[r2SCAN] orthorhombic ZnIn2TiO6 (space group Pmmn, orthorhombic), (001) face: ionization potential = 6.45 eV
[r2SCAN+rVV10] tetragonal Mg2TlSn2As5 (space group P-4, tetragonal), (211) face: surface energy = 0.78 J/m2
[r2SCAN+rVV10] tetragonal CaMgTe2 (space group I4_1/amd, tetragonal): shear modulus = 29 GPa, Young's modulus = 71 GPa
[r2SCAN] trigonal ordered In0.2Ga0.8N (space group P3m1, trigonal): formation energy = -0.49 eV/atom
[r2SCAN] hexagonal IrBe3 (space group P6_3/mmc, hexagonal): volume = 9.5 Å³/atom
[r2SCAN] orthorhombic Bi2WO6 (space group Aea2, orthorhombic): volume = 13.9 Å³/atom [measured: Bi2WO6 (Pca21): volume = 13.53 Å³/atom (296 K, diffraction)]
[r2SCAN+rVV10] cubic Ba2BiAlO6 (space group Fm-3m, cubic): density = 7.58 g/cm³, energy above competing phases = 1 meV/atom, cohesive energy = 5.32 eV/atom
[r2SCAN] monoclinic ordered WSe1.5S0.5 (space group Cm, monoclinic), (010) face: surface energy = 1.28 J/m2
[r2SCAN] NaGa2Hf2N5 (space group P3m1): volume = 12.2 Å³/atom
[r2SCAN+rVV10] monoclinic PdSeO3 (space group P2_1/m, monoclinic): shear modulus = 14 GPa, Young's modulus = 36 GPa
[r2SCAN] hexagonal NbPd3 (space group P6_3/mmc, hexagonal): volume = 15.3 Å³/atom [measured: NbPd3 (I4/mmm): volume = 14.90 Å³/atom (diffraction)]
[HSE06] tetragonal NaBa4Cu3S4F4 (space group P-42m, tetragonal): magnetic moment = 0.00 μB/atom
[a search for surface states (r2SCAN)] triclinic ordered AgSn0.25Ge0.75PH3I2Br (space group P1, triclinic) (remark: a learned potential puts a cut that couldn't be used 0.07 J/m² lower): calculated reach of empty surface states into the gap = 0.14 eV
[r2SCAN] trigonal GaAl3B5 (space group P-3m1, trigonal): formation energy = -0.01 eV/atom
[r2SCAN] cubic ZrGa3 (space group Pm-3m, cubic), (111) face: work function = 4.25 eV
[r2SCAN+rVV10] triclinic Ca(HSO4)2 (space group P-1, triclinic), (001) face: ionization potential = 6.57 eV
[r2SCAN] hexagonal Ac2AgPO2 (space group P6_3/mmc, hexagonal): shear modulus = 48 GPa, Young's modulus = 124 GPa
[r2SCAN] KTa9Nb4Bi2 (space group P4/nmm): density = 11.08 g/cm³, energy above competing phases = 45 meV/atom, cohesive energy = 6.46 eV/atom, states at Fermi level = 1.04 per eV per atom
[r2SCAN] monoclinic Ba2Ca2MgSi2N6 (space group C2/c, monoclinic): magnetic moment = 0.00 μB/atom
[HSE06] orthorhombic ordered Cd0.375Zn0.625O (space group Pmc2_1, orthorhombic): formation energy = -1.34 eV/atom
[HSE06] tetragonal KNa2NbS4 (space group P-42_1c, tetragonal): calculated least direct gap = 2.93 eV
[r2SCAN] cubic In4Si3P3N13 (space group P-43n, cubic): volume = 12.7 Å³/atom
[r2SCAN] monoclinic MgBeAl2Si2N6 (space group Cm, monoclinic): volume = 9.8 Å³/atom
[r2SCANh] PbCdTeO6 (space group P312): calculated band gap = 2.09 eV